Formula  Space group  Case  Functional  Remark  Result  experiment
initially bare Al(110), after adsorbing 6.7 F per nm²  -  reaction HF(g) → F(surface) + 1/2 H2(g), 0.90 nm² cell  r2SCAN+rVV10  this method missed its lab check; a rebuilt layer, which a real surface needn't reach  mean reaction energy (from zero up to this coverage) -2.00 eV  -
AlMe2Cl adsorbed on GaAs(100)-(2×2), ending in As-S pairs  -  adsorbed without dissociation, 0.78/nm²  r2SCAN+rVV10  not checked against measurements; counts from the monomer, though the vapour can be largely dimers  adsorption energy (negative if bound) -1.25 eV  -
RhAl  Pm-3m  Rh lattice sites left vacant at random, 24% of Rh sites, equivalent to 11.8 per 100 total lattice sites  r2SCAN on PBEsol geometries  -  density of states at the Fermi level 0.25 states/(eV atom)  -
first intermediate in Sc–O bond rupture by aqueous HF2⁻ attack on a Sc(OH)F(H2O)–OSc(OH)2(H2O) cluster representing Sc2O3  -  3 further explicit waters, etchant at 1 mol/L, a path on which the metal first binds the new group; at this point: with the bond whole and a new group other than water on the metal  B3LYP-D4/C-PCM  -  Sc-O distance (bond to the leaving group) 2.165 Å  -
wurtzite GaN  P63mc  interstitial C  hybrid DFT (HSE06)  a lower state may be missing; the host's gap may be too narrow; this method missed its lab check  transition level above valence band (+4/+2) 0.31 eV; transition level below conduction band (+4/+2) 2.90 eV; transition level above valence band (+2/+1) 1.59 eV; transition level below conduction band (+2/+1) 1.62 eV; transition level above valence band (+1/0) 2.36 eV; transition level below conduction band (+1/0) 0.85 eV  -
amorphous WO3 with 4.1 OH per nm² (a model of tungsten's native oxide)  -  MoO2Cl2 adsorbed on a full inhibitor layer of butanethiol (bound by BuSH + OH* → C4H9S* + H2O; 4.1 per nm²), less one molecule per cell,, 1.46 nm² cell, gas at 10 Pa  transition-state theory on rev-vdW-DF2//r2SCAN+rVV10  not checked against measurements; one patch of a glass that a learned potential made; with estimated vibrations  log10 of the equilibrium fractional coverage by the intact molecule, ignoring reactions (400 °C) -8.6  -
ZnO (P63mc) with Zr on 2.78% of the Zn sites (1.2×10²¹ cm⁻³)  -  periodic array of neutral dopants, at the undoped r2SCAN lattice, no spin-orbit coupling  HSE06 on r2SCAN geometries  not checked against measurements  mean energy of the Zr d level in the conduction band (above the valence band edge) 5.52 eV; bottom of the Zr d level in the conduction band (above the valence band edge) 5.46 eV; top of the Zr d level in the conduction band (above the valence band edge) 5.62 eV; filling of the Zr d level in the conduction band 0.0 %; share on Zr of the Zr d level in the conduction band 55 %  -
beta-Si3N4  -  point defect Vac_Si, q = -3, S = 1/2, approximate Cs symmetry  PBEsol on HSE06 geometries  -  net spin on all the N atoms 0.94 electrons; net spin on all the Si atoms 0.06 electrons  -
HfP2  Pnma  r2SCAN-relaxed structure, b < a < c  r2SCAN + SOC  -  product ρλ of resistivity and mean free path (constant mean free path, along a) 42.4 ×10⁻¹⁶ Ω m²; product ρλ of resistivity and mean free path (constant mean free path, along b) 60.5 ×10⁻¹⁶ Ω m²; product ρλ of resistivity and mean free path (constant mean free path, along c) 111 ×10⁻¹⁶ Ω m²; product ρλ of resistivity and mean free path (constant mean free path, from the conductivity's mean over directions) 61.1 ×10⁻¹⁶ Ω m²  -
reduced-density amorphous InGaZnO4 (ρ = 5.53 g cm⁻³)  -  O atom (bonded to 1 In and 2 Ga; 3.88 Å from the defect) at interstitial H (charge -1; as a hydroxyl; nearest metals In at 2.6 Å, In at 2.7 Å, In at 2.9 Å, Ga at 3.1 Å and In at 3.3 Å)  DFT (r2SCAN)  such values missed their lab check; a learned potential made the glass; metals trap two of the electrons, and in HSE06 such forms are almost never as stable as charge +1  quadrupole coupling C_Q of ¹⁷O 5.06 MHz; field-gradient asymmetry η 0.82  -
indium gallium oxide (amorphous, 1 In per 2 Ga)  -  O atom (bonded to 2 In and 2 Ga; 2.97 Å from the defect) at an O vacancy holding two H (charge +2; as one H on metal and a hydroxyl; the missing O was bonded to 4 Ga; nearest metals Ga at 1.8 Å, Ga at 2.0 Å, Ga at 2.2 Å, Ga at 2.2 Å and Ga at 3.3 Å)  DFT (r2SCAN)  not checked against measurements; a learned potential made the glass; without the cell's charged background, about 0.2 eV higher per unit of positive charge; with the core hole its sign may differ  initial-state O 1s binding-energy shift (relative to its element's mean in the defect-free film) -0.02 eV; initial-state O 1s binding-energy shift (relative to the same atom without the defect) 0.10 eV  -
pristine Pt(111) surface  -  reaction MoO2Cl2 → MoOCl2* + O* (dissociative adsorption), 1.07 nm² simulation cell  transition-state theory on r2SCAN+rVV10  this method missed its lab check on barriers; its electronic state is in doubt; other bonds change too  log10 of the rate of crossing the barrier in s⁻¹ (from the gas at 1 Torr, per free site, 300 °C) 3.9; log10 of the rate of crossing the barrier in s⁻¹ (from the gas at 1 Torr, per free site, 400 °C) 3.4  -
gas-phase reaction CH3C(NH)NH2 → CH3CN + NH3  -  -  rev-vdW-DF2//PBE0-D3(BJ)  not checked against measurements  reaction enthalpy at 298 K 46.5 kJ/mol  -
wz-GaN:Ca,Ti with 8.33% Ca and 8.33% Ti as percentages of all cation sites  -  (0001) film, +2% biaxial strain, one Ga40Ca4Ti4N48 SQS  r2SCAN+rVV10  -  volume per cation site 24.24 Å³; c/a ratio 1.553; mean internal parameter u 0.3865; mean in-plane stress (positive if tensile) 6.8 GPa  -
Si(100)-(2×1) with one OH and one H coadsorbed on each dimer in a non-alternating arrangement along the row  -  C atom (in C8H25N4Zr; bonded to 3 H and N; one of 8 alike) of reacted Zr(NMe2)4 (turned into C8H25N4Zr (with H from the slab, on O)), at a coverage of 0.85/nm²  HSE06 ΔSCF on r2SCAN+rVV10 geometries  its lab check passed, but had no case like this; other products may be lower  core-level C 1s binding energy (from the vacuum level of the adsorbate-free surface, calibrated to one measured line) 290.17 eV  -
gas-phase ion-pair formation e⁻ + Sn(OMe)4 → Sn(OMe)3⁻ + OCH3⁺ (rearranged) + e⁻  -  -  B2GP-PLYP-D3(BJ)//ωB97X-D3(BJ)  not checked against measurements  thermochemical threshold energy at 0 K 7.20 eV  -
atomic Cl adsorbed on bare α-quartz SiO2(0001), closed by siloxane bridges  -  surface coverage 0.70 /nm²  rev-vdW-DF2//r2SCAN+rVV10  not checked against measurements  adsorption energy (negative if bound) -0.24 eV; adsorption energy (against half a free Cl2 molecule) 1.17 eV  -
Ti3B4  Immm  -  DFT (PBEsol)  -  lattice constant a 3.0218 Å; lattice constant b 3.2272 Å; lattice constant c 13.6494 Å  a = 3.259, b = 13.73, c = 3.032 Å (powder X-ray diffraction, on the paper's own axes)
polar Pca2₁ phase of HfO2 with 6.25 cat.% Eu and compensating vacancies on 1.56% of O sites  -  relaxed lattice parameters and positions (zero stress), one Hf30Eu2O63 SQS, no configurational averaging  r2SCAN+rVV10  -  mean Bader charge of Eu 2.20 e; mean Bader charge of Hf 2.73 e; mean Bader charge of O -1.37 e  -
e + Co(CO)2 → CO + Co(CO)+ + 2e (dissociative ionization, gas phase)  -  -  PBE0-D3(BJ)//ωB97X-D3(BJ)  not checked against measurements  thermochemical threshold energy at 0 K 8.61 eV  -
a-HfO2 with an OH site density of 6.7 sites/nm²  -  reaction O-H* + Zr(NMe2)4 → O-Zr(NMe2)3* + HNMe2 (Zr(NMe2)4 = tetrakis(dimethylamido)zirconium), supercell area 1.19 nm², p_gas = 10 Pa  transition-state theory on HSE06-D3(BJ)//r2SCAN+rVV10  not checked against measurements; an upper limit; one patch of a glass that a learned potential made; with estimated vibrations  Arrhenius activation energy of desorption of the gaseous product (250 °C) 0.91 eV; log10 of the rate constant of desorption of the gaseous product in s⁻¹ (250 °C) 10.5  -
L12 TiRh3  -  -  DFT (r2SCAN)  not checked against measurements  electron-phonon coupling constant λ 0.424; transport electron-phonon coupling constant λ_tr 0.438; logarithmic average phonon energy ω_log 20.5 meV  -
a-Al2O3 (7.2 F/nm²)  -  surface Al atom (bonded to 4 O, and to Cl of the adsorbate; 3.1 Å below the adsorbate-free surface's top heavy atom) beside reacted HfCl4 (split into Cl3Hf (on F and O) and Cl (on Al)), at a coverage of 0.90/nm²  r2SCAN+rVV10  one small patch, and a learned potential made the glass; the surface is metastable, as it has a lower form; other products may be lower  shortest bond length Al-O 1.79 Å; longest bond length Al-O 1.86 Å; bond length Al-Cl (to the adsorbate) 2.46 Å  -
surface reaction Ir(cyclo[CCH2CH2CHCHCH2CH2CH])_ads → Ir_ads + cyclo[CCH2CH2CHCHCH2CH2CH]_ads on Ir(111)  -  -  harmonic transition-state theory on r2SCAN+rVV10//rev-vdW-DF2  the same calculation in rev-vdW-DF2 missed its lab check on barriers; the barrier may be too low, as DFT didn't follow the whole path; a much lower path may exist; DFT didn't follow the whole path  log10 of the forward rate constant in s⁻¹ (200 °C) -6.4; log10 of the forward rate constant in s⁻¹ (300 °C) -2.9; log10 of the forward rate constant in s⁻¹ (400 °C) -0.4; log10 of the backward rate constant in s⁻¹ (300 °C, per site at unit coverages) 7.4  -